Crystal; Space group; Case; Functional; Remark; Result; measured
monoclinic MoCrB₃; C2/m; superlattice with a 2 + 2 repeat; DFT (PBEsol); -; "electronic density of states near the Fermi level (within about 0.4 eV) 0.532 states/eV per atom; near-E_F spin polarization 6.98 %; maximum atom-resolved spin moment 0.991 Bohr magnetons"; -
rhombohedral WNbB₄; R3̄m; superlattice with a 2 + 2 repeat; DFT (r2SCAN); -; cell volume per atom 9.5 Å³/atom; -
tetragonal NiCoWMo; P4/mmm; superlattice with a 2 + 2 repeat; DFT (LDA); -; magnetization M 0.00 μB/atom; -
BaAu2AlGa; P21/m; 2 + 2 superlattice; DFT (PBEsol); doubtful; refractive index at 589 nm 1.914; -
W2Pt2AlCu; P21/m; 2 + 2 superlattice; DFT (PBEsol); -; cell volume per atom 14.5 Å³/atom; -
monoclinic Pd₂Cu₂Ni₃Mo; Pm; superlattice with a 2 + 2 repeat; DFT (r2SCAN); -; formation energy 0.11 eV/atom; -
monoclinic NbAsP; P2/m; superlattice with a 1 + 1 repeat; DFT (r2SCAN); -; cell volume per atom 17.1 Å³/atom; -
orthorhombic NbTaHf₂Si₂; Pma2; superlattice with a 2 + 2 repeat; DFT (r2SCAN); -; electronic density of states near the Fermi level (within about 0.4 eV) 0.498 states/eV per atom; -
Ga₂TeSe; -; nanosheet, bilayer, 180° twist, Se on top of Te; HSEsol; doubtful; VBM depth below vacuum 5.25 eV; -
Cs5KSb2; P-6m2; -; TM; doubtful: it includes the strain energy of another functional's geometry; formation energy -0.41 eV/atom; -
tetragonal Pt₂Mo; I4/mmm; -; HSE03; -; electronic density of states near the Fermi level (within about 0.4 eV) 0.549 states/eV per atom; -
HfRuGe; Pnma; -; HISS; -; cell volume per atom 16.3 Å³/atom; -
hexagonal Al₂SbAs; P6̄m2; superlattice with a 1 + 1 repeat; r2SCAN+D3(BJ); -; electronic density of states near the Fermi level (within about 0.4 eV) 0.315 states/eV per atom; -
orthorhombic Sc₆SiGeS₄; Pmmm; superlattice with a 1 + 1 repeat; revTPSS; -; electronic density of states near the Fermi level (within about 0.4 eV) 0.317 states/eV per atom; -
MgSnSi2O6; -; sheet; HSE06+D3; doubtful; VBM depth below vacuum 5.22 eV; -
monoclinic GeSeS; Pc; superlattice with a 1 + 1 repeat; HSE06+D3; -; "ρ 3.655 g/cm^3; ⟨d_NN⟩ 2.267 Å; c-axis lattice parameter 6.215 Å; avg. distance from S to its 2 NNs 2.228 Å; avg. distance from Se to its 2 NNs 2.355 Å"; GeSeS (β): density = 3.6 g/cm³ (phase obtained by shock compression)
trigonal VHfS₄; P3̄m1; -; rVV10; -; formation energy -1.28 eV/atom; -
hexagonal ScKO₂; P6₃/mmc; -; hybrid DFT (HSE06); -; "onset of the high-absorption region (α ≥ 10/μm) 6.172 eV; reflectivity R(λ = 589 nm) 8.741 %; refractive index at 589 nm 1.839; extinction coefficient k at 589 nm 0.000; refractive index at 193 nm 2.494; extinction coefficient k at 193 nm 0.347"; -
LiCuAl2Se4; I-4; -; DFT (PBEsol); -; cell volume per atom 22.1 Å³/atom; -
orthorhombic CoTeS; Pmn2₁; -; DFT (PBEsol); -; magnetization M 0.08 μB/atom; -
VInO₄-III; -; -; DFT (PBEsol); -; cell volume per atom 13.5 Å³/atom; volume = 13.53 Å³/atom (diffraction)
tetragonal CdMgTe₂; P4/mmm; -; SCAN; -; formation energy -0.60 eV/atom; -
SrNiPtGe; P2/c; 2 + 2 superlattice; DFT (PBEsol); -; theoretical energy band gap 0.00 eV; -
CdPbAs2; I-42d; -; hybrid DFT (HSE06); doubtful: it includes the strain energy of another functional's geometry; formation energy -0.05 eV/atom; -